Simulation summary

When rhombohedral CaCu4P2 (R-3m, #166) is calculated with r2SCAN+SOC, the volume is 14.7 Å³ per atom.
We ran r2SCAN+SOC on trigonal In2Ga4PSb5 (P3m1, #156) and found that its volume is 29.3 Å³ per atom.
When hexagonal GeSiC2 (P-6m2, #187) (4.5 GPa) is calculated with GFN1-xTB (tight binding), the volume is 15.3 Å³ per atom.
When cubic PdCu4In (F-43m, #216) is calculated with DFT-PBEsol, the volume is 13.3 Å³ per atom.
We ran PET-OMAD-S (machine-learned potential) on cubic Hf2MoAg (Fm-3m, #225) and found that its volume is 18.1 Å³ per atom.
When orthorhombic silicon(IV) selenide (Ibam, #72) is calculated with DFT (LDA) (remark: doubtful: it relaxed to a cell whose proportions differ from the given one's by over 8%), the volume is 25.9 Å³ per atom. In experiments on it, the volume is 28.28 Å³/atom (diffraction).
We ran DFT-PBEsol on orthorhombic CaNiIn2 (Cmcm, #63) and found that its volume is 20.7 Å³ per atom.
We ran DFT-PBEsol on rhombohedral ScGaN2 (R-3m, #166) (5 GPa) and found that its volume is 10.0 Å³ per atom.